Computed values

TlAlPAs in P3m1, (11-20) surface, 10.3 Å film by DFT-r2SCAN → IP 5.12 eV
B2PSb in P-4m2 by DFT-r2SCAN → BSb–BP mixing energy (F-43m endmembers as reference) 146.9 meV per atom
TaNb2V3N6 in Amm2 by DFT-r2SCAN → DOS near E_F (about ±0.4 eV) 0.255 states/eV per atom, TaNb5N6–TaV5N6 mixing energy (P-62m endmembers as reference) 18.64 meV per atom
rock-salt SrS in Fm-3m, (001) surface, 17.9 Å film by HSE06@PBE → IP 5.27 eV
rock-salt SSn in Fm-3m by revPBE → cell volume per atom 25.9 Å³/atom; vs measured: volume 24.39 Å³/atom (diffraction)
HfN3TiZr in P3m1, neutral Ti vacancy, calculated in a cell of 24 atoms by DFT-PBEsol → DOS near E_F (about ±0.4 eV) 0.299 states/eV per atom
hausmannite (Mn3O4), Fe substituting for Mn (site 1 of 2), 1 in every 12 substituted by DFT-HSE06 → calculated largest eigenvalue gap in the neighborhood of the Fermi level 0.835 eV, calculated HOMO-LUMO energy gap ΔE_HL 0.779 eV, net spin magnetic moment per cell 13 μ_B, max. atomic spin moment m_s 4.425 μ_B
HfTi2N3 in P-3m1, (10-10) surface, 10.6 Å film by AM05 (remark: doubtful: it includes the strain energy of another functional's geometry) → specific surface energy 2.91 J m-2